{"formula": "Ge3Si3N8", "sg": "R3", "xc": "DFT (PBEsol)", "average electron effective mass [m_0]": 0.36}
{"formula": "Ga4Al3PAs6", "sg": "R3m", "case": "at 3 GPa", "xc": "CHGNet 0.3.0 (machine-learned potential)", "V/N [Å³/atom]": 22.0}
{"formula": "Sn2Ti2SSe7", "sg": "P3m1", "xc": "DFT (PBEsol)", "remark": "doubtful: it includes the strain energy of another functional's geometry", "heat of formation [eV/atom]": -0.67}
{"formula": "K2AgMnF6", "sg": "Fm-3m", "xc": "r2SCAN meta-GGA", "maximum site-projected spin moment [μ_B]": 4.040}
{"formula": "RhAl4", "sg": "I4/m", "xc": "MACE-MPA-0 (machine-learned potential)", "bulk modulus B0 [GPa]": 129}
{"formula": "Ag5Cr2Ni5O12", "sg": "C2", "xc": "PBE+U", "V/N [Å³/atom]": 11.2}
{"formula": "YScSi2O7", "sg": "C2", "case": "+1% uniaxial strain along [100]", "xc": "PBE+D3(BJ)-ATM", "E_strain [meV/atom]": 0.833, "tension-positive uniaxial stress [GPa]": 2.219}
{"formula": "HZO", "sg": "Pmmn", "case": "-3% biaxial strain in the (001) plane", "xc": "DFT (PBEsol)", "remark": "doubtful", "hole conductivity effective mass (directional harmonic mean) [m_0]": 1.096}
{"formula": "CdZnSe2", "sg": "P-4m2", "case": "+3% biaxial strain in the (001) plane, other dimensions held", "xc": "AM05", "calculated min. direct gap [eV]": 0.634, "experimental value": "unstrained CdZnSe2 (alloy, F-43m): band gap = 2.1 eV (experimental value quoted from Adachi's 2009 compilation)"}
{"formula": "rock-salt terbium arsenide", "case": "+0.5% uniaxial strain along [110]", "xc": "r2SCAN meta-GGA", "V/N [Å³/atom]": 25.0, "experimental value": "unstrained TbAs (Fm-3m): volume = 24.69 Å³/atom (diffraction)"}
{"formula": "InGaO3 II", "case": "at 3 GPa", "xc": "DFT (PBEsol)", "volumetric change [%]": -1.530}
{"formula": "Mg5ZnO6", "sg": "P2/m", "case": "+2.25% shear strain between [001] and [100]", "xc": "DFT (PBE)", "min. optical phonon freq. at Γ (imag. as negative) [cm⁻¹]": 143.8, "⟨ε∞⟩": 3.454, "polarization-averaged long-wavelength refractive index": 1.859}
{"formula": "cubic lanthanum aluminum oxide", "sg": "Pm-3m", "case": "+3% biaxial strain in the (111) plane", "xc": "PET-MAD-S 1.6 (machine-learned potential)", "V/N [Å³/atom]": 11.3, "experimental value": "unstrained LaAlO3 (Pm-3m): volume = 11.11 Å³/atom (diffraction)"}
{"formula": "HfSSe", "sg": "P2/m", "case": "-1% uniaxial strain along [001]", "xc": "PBE+D3(BJ)", "remark": "without LO-TO splitting", "highest-frequency Γ mode without LO–TO splitting [cm⁻¹]": 311}
{"formula": "HfZrTiN3", "sg": "C2", "xc": "r2SCAN meta-GGA", "near-Fermi-level density of states (DOS, window half-width ≈ 0.4 eV) [states/eV per atom]": 0.378}
{"formula": "sodium hexafluorobismuthate", "sg": "R-3", "xc": "PBE0@PBE", "calculated Eg [eV]": 6.04}
{"formula": "SnSi5Ge6", "sg": "P3m1", "xc": "MS2", "remark": "doubtful: it includes the strain energy of another functional's geometry", "heat of formation [eV/atom]": 0.08}
{"formula": "Hf2NbVO8", "sg": "Cmm2", "xc": "DFT-LDA", "maximum site-projected spin moment [μ_B]": 1.617}
{"formula": "NbWSe4", "sg": "P-6m2", "xc": "optB88-vdW", "near-Fermi-level density of states (DOS, window half-width ≈ 0.2 eV) [states/eV per atom]": 0.479}
{"formula": "Sc3In2N5", "sg": "C2/m", "xc": "DFT (PBE)", "average electron effective mass [m_0]": 0.52}
{"formula": "PbO", "case": "sheet, +2.4% uniaxial strain in its plane, at right angles to a shortest lattice vector", "xc": "WC", "EA [eV]": 2.12}
{"formula": "SrSiCO", "sg": "P3m1", "xc": "DFT-LDA", "mass per unit volume [g/cm³]": 3.602, "average nearest-neighbor distance [angstrom]": 1.992, "a [angstrom]": 3.540, "unit-cell parameter c [angstrom]": 6.106, "⟨dNN⟩ (Sr site, 4-fold coordination) [angstrom]": 2.438}
{"formula": "sodium fluoride", "sg": "Fm-3m", "case": "on the lattice of AgF", "xc": "DFT (PBE)", "average nearest-neighbor distance [angstrom]": 2.505, "⟨dNN⟩ (Na site, 6-fold coordination) [angstrom]": 2.505}
{"formula": "WMoS4", "case": "2D sheet, -1.5% biaxial strain in its plane", "xc": "HSE06@PBE", "calculated min. direct gap [eV]": 2.391}
{"formula": "InPbSe", "sg": "R-3m", "xc": "rev-vdW-DF2", "mass per unit volume [g/cm³]": 6.638, "average nearest-neighbor distance [angstrom]": 2.808, "a [angstrom]": 4.250, "unit-cell parameter c [angstrom]": 38.47, "⟨dNN⟩ (Se site, 3-fold coordination) [angstrom]": 2.721}
{"formula": "Co2NiGe6", "sg": "P-3m1", "case": "on the lattice of Co2NiSi6", "xc": "DFT (PBE)", "near-Fermi-level density of states (DOS, window half-width ≈ 0.2 eV) [states/eV per atom]": 0.235}
{"formula": "Si3Ge5", "sg": "P-43m", "xc": "DFT (PBE)", "mass per unit volume [g/cm³]": 4.153, "average nearest-neighbor distance [angstrom]": 2.435, "a [angstrom]": 5.635, "⟨dNN⟩ (Ge site, 4-fold coordination) [angstrom]": 2.446}
{"formula": "AuCu2Sn3", "sg": "Cm", "case": "-1.5% biaxial strain in the (001) plane", "xc": "r2SCAN meta-GGA", "near-Fermi-level density of states (DOS, window half-width ≈ 0.4 eV) [states/eV per atom]": 0.337, "E_strain [meV/atom]": 3.654, "direction-averaged in-plane stress σip (positive for tension) [GPa]": -2.027}
{"formula": "PbCd4S4Se", "sg": "I-4m2", "case": "+3% biaxial strain in the (100) plane, other dimensions held", "xc": "DFT-LDA", "remark": "doubtful", "hole conductivity effective mass (directional harmonic mean) [m_0]": 1.521, "E_strain [meV/atom]": 17.59}
{"formula": "Rb5AgTe3", "sg": "P-62m", "case": "on the lattice of K5AgTe3", "xc": "DFT (PBEsol)", "min. optical phonon freq. at Γ (imag. as negative) [cm⁻¹]": -30.74}
{"formula": "MoReS2Te2", "sg": "P3m1", "case": "+1.6% uniaxial strain along [0001], other dimensions held", "xc": "PBE+D3(BJ)", "average nearest-neighbor distance [angstrom]": 2.508, "smallest first-neighbour distance of rhenium [angstrom]": 2.364, "distance from rhenium to the furthest atom in its first coordination sphere [angstrom]": 2.364}
{"formula": "barium hydride", "sg": "Fm-3m", "xc": "TPSS", "remark": "doubtful: it includes the strain energy of another functional's geometry", "energy per atom referenced to the P63/mmc structure [meV/atom]": 22.37}